First-principles data

At the DFT (PBEsol) level, RbHg2ScTe4 in I222 shows a volume of 37.0 Å³/atom.
According to LAK, AgAlSiTe4 in I-4 has a volume of 33.1 Å³/atom.
According to hybrid DFT (HSE06), Al$_2$Pd in Fm-3m, no. 225 (external pressure of 4 GPa) has a volume of 16.6 Å³/atom.
At the r²SCAN+rVV10 level, AuPdTi$_8$Zn$_2$ in I4/mmm, no. 139 shows a volume of 16.1 Å³/atom.
At the DFT-LDA level, HgMgSeTe in R3m, no. 160 shows a volume of 29.7 Å³/atom.
At the PET-MAD-S 1.6 (machine-learned potential) level, Ca4MgCdP2As2 in Cm (+1% biaxial strain in the (001) plane) shows a volume of 24.8 Å³/atom.
At the LAK level, CNNbZr in Pmma, no. 51 ((001)-plane biaxial strain: +1%) shows a volume of 12.3 Å³/atom.
At the rev-vdW-DF2 level, Br$_3$Ge in R-3, no. 148 shows a volume of 34.9 Å³/atom.
According to HISS, AgCo$_4$Ir in P3m1, no. 156 has a volume of 13.7 Å³/atom.
According to DFT (PBEsol), HfNi$_2$Si$_2$Ti in R3m, no. 160 ((0001)-plane biaxial strain: -0.5%) has a volume of 14.7 Å³/atom.
According to PET-MAD-S 1.6 (machine-learned potential), Al2BAs3 in Imm2 has a volume of 19.6 Å³/atom.
At the rVV10 level, C$_2$H$_8$FN$_4$O$_4$P in Cc, no. 9 (-0.8% strain applied along the [001] axis) shows a volume of 9.3 Å³/atom. When unstrained C2H8FN4O4P (Cc) is measured, the volume is 9.40 Å³/atom (120 K, diffraction).